Calculated properties

Within PBEsol, Mg3MnNi2 in #227 is found to have a lattice constant a of 11.33 Å. Measurements on it find a = 11.56 Å (Ti2Ni type, powder, X-ray and neutron diffraction).
fcc Co was studied in PBEsol, where its lattice constant a equals 3.475 Å, its density equals 9.329 g/cm³, its mean distance to the nearest neighbour equals 2.457 Å and its mean distance from Co to its 12 nearest neighbours equals 2.457 Å. In the lab, it shows a = 3.54 Å and a density of 8.8 g/cm³ (fcc, 298 K).
Sb at a substitutional site (SbTe) in trigonal Te in #154 (substituted fraction x = 1/27) was studied in PBE+D3(BJ) (remark: doubtful: the k-mesh, or the interpolation on it, may be too coarse), where its lattice constant a equals 4.346 Å, its lattice constant c equals 6.017 Å, its mean distance from the doped site to its 2 nearest neighbours equals 2.938 Å and its change in volume per atom equals -0.107 %.
Within PBE+D3(BJ), HfSe2 in #164 (at a (0001) biaxial strain of -1.5%) is found to have a lattice constant a of 3.660 Å and a lattice constant c of 6.114 Å. In the lab, unstrained HfSe2 (octahedral coordination, P-3m1) shows a = 3.748, c = 6.159 Å.
Within PBE, pyrochlore In2Mn2O7 is found to have a lattice constant a of 9.815 Å. Measurements on it find a = 9.708 Å.
S substituting for Ge in Si2GeSn in P3m1 (1 in 9) was studied in PBEsol, where its lattice constant a equals 3.968 Å, its lattice constant c equals 6.896 Å, its mean distance from the doped site to its 4 nearest neighbours equals 2.619 Å and its change in volume per atom equals -1.583 %.
cubic perovskite CsCaCl3 in Pm-3m was studied in LDA, where its lattice constant a equals 5.244 Å. Measurements on CsCaCl3 (Pm-3m) find a = 5.396 Å (perovskite).
InAlO3 in R3c was studied in r2SCAN, where its lattice constant a equals 5.145 Å and its lattice constant c equals 13.32 Å.